YAlN2 [P3m1] by LDA -> effective mass of electrons 0.26 m_0
elemental tantalum [Im3̄m, No. 229] by PBEsol -> K_0 209 GPa; vs observed: bulk modulus = 200 GPa (298 K, isothermal)
zinc-blende aluminum monophosphide by WC -> computed energy band gap 1.46 eV; vs observed: band gap = 2.45 eV (zincblende, 298 K, indirect)
Heusler LuPd₂Sn by PBEsol -> near-Fermi-level density of states (DOS, window half-width ≈ 0.2 eV) 0.443 states/eV per atom, mean carrier speed at the Fermi energy 5.783 10⁵ m/s, G_H 31.85 GPa, VRH Young's modulus 88.49 GPa, elastic stiffness coefficient c11 155.5 GPa, elastic stiffness coefficient c12 121.5 GPa
BaAlGeH [P3m1, No. 156] by PBEsol -> K_0 51 GPa
TaZr2TiN4 [P4/mmm], on the lattice of HfZr2TiN4 by PBEsol -> near-Fermi-level density of states (DOS, window half-width ≈ 0.2 eV) 0.393 states/eV per atom
CdZnSSe [R3m] by PBEsol0 -> computed energy band gap 2.79 eV; vs observed: Cd0.5Zn0.5S0.5Se0.5 (wurtzite, P63mc): band gap = 2.43 eV (film, 300 K, optical transmission)
CsCl-type MgPd, +2% biaxial strain in the (001) plane by RPBE -> product of resistivity and electron mean free path along the c direction 15.57 10⁻¹⁶ Ω m², avg. in-plane stress (+ = tension) 0.248 GPa